Computed values

compound & symmetry & case & functional & remark & result & measured \\
\hline
triclinic ordered GeSb$_{2}$Se$_{0.5}$Te$_{3.5}$ & P1, no. 1 & Bi on the Sb site (site 3 of 4), 1 in every 8 substituted & PBE0 & - & calculated largest E$_{g}$ near the Fermi energy 1.091 eV; calculated energy separation between the highest filled and lowest empty states 1.091 eV & - \\
Bi$_{2}$Sb$_{4}$Te$_{9}$ & - & neutral Te vacancy (site 8 of 9) in a sheet, supercell of 30 atoms & DFT-r2SCAN & - & calculated largest E$_{g}$ near the Fermi energy 0.771 eV; calculated energy separation between the highest filled and lowest empty states 0.771 eV & - \\
paraelectric SbSI & - & Ge on the Sb site, 1 in every 8 substituted & DFT (LDA) & doubtful: the moment doesn't fit the electron count, so bands are partly filled on this k-mesh & calculated largest E$_{g}$ near the Fermi energy 0.983 eV; calculated energy separation between the highest filled and lowest empty states 0.000 eV & undoped SbSI (paraelectric, Pnma): optical gap = 1.95 eV (300 K, optical absorption edge) \\
monoclinic YSc$_{2}$InN$_{4}$ & P2/m, no. 10 & neutral Sc-on-Y antisite, supercell of 32 atoms & HSEsol & - & calculated largest E$_{g}$ near the Fermi energy 1.804 eV; calculated energy separation between the highest filled and lowest empty states 1.804 eV & - \\
monoclinic Ti$_{4}$N$_{4}$SO & Cm, no. 8 & - & DFT-PBE & - & calculated largest E$_{g}$ near the Fermi energy 1.783 eV; calculated energy separation between the highest filled and lowest empty states 1.783 eV & - \\
Ba2PbTiO6 & Fm-3m & neutral Pb-on-Ba antisite, 30-atom cell & vdW-DF-cx & - & calculated largest E$_{g}$ near the Fermi energy 1.138 eV; calculated energy separation between the highest filled and lowest empty states 1.138 eV & - \\
rhombohedral Mg$_{3}$Zn$_{4}$O$_{7}$ & R3m, no. 160 & - & HSE06@PBE & - & calculated largest E$_{g}$ near the Fermi energy 2.824 eV; calculated energy separation between the highest filled and lowest empty states 2.824 eV & - \\
rhombohedral ordered PbSe$_{0.5}$Te$_{0.5}$ & R$\bar{3}$m, no. 166 & Ag on the Pb site, 1 in every 14 substituted & DFT-PBE & - & calculated largest E$_{g}$ near the Fermi energy 0.722 eV; calculated energy separation between the highest filled and lowest empty states 0.000 eV & undoped PbSe0.5Te0.5 (alloy, Fm-3m): band gap = 0.3 eV (300 K, optical gap) \\
InGaS2 & P-6m2 & neutral Ga vacancy, 32-atom cell & DFT (LDA) & doubtful & calculated largest E$_{g}$ near the Fermi energy 0.366 eV & - \\
LiNbO3-type ZnSnO3 & R3c & - & DFT-HSE06 & - & calculated largest E$_{g}$ near the Fermi energy 3.146 eV; calculated energy separation between the highest filled and lowest empty states 3.146 eV & band gap = 3.4 eV \\
orthorhombic GeSe & - & neutral Se vacancy, supercell of 32 atoms & HSE06@PBE & - & calculated largest E$_{g}$ near the Fermi energy 0.925 eV; calculated energy separation between the highest filled and lowest empty states 0.925 eV & undoped GeSe (Pnma): band gap = 1.2 eV (optical) \\
trigonal GeSi$_{11}$ & P3m1, no. 156 & neutral Si-on-Ge antisite, supercell of 48 atoms & HSEsol & - & calculated largest E$_{g}$ near the Fermi energy 0.906 eV; calculated energy separation between the highest filled and lowest empty states 0.906 eV & - \\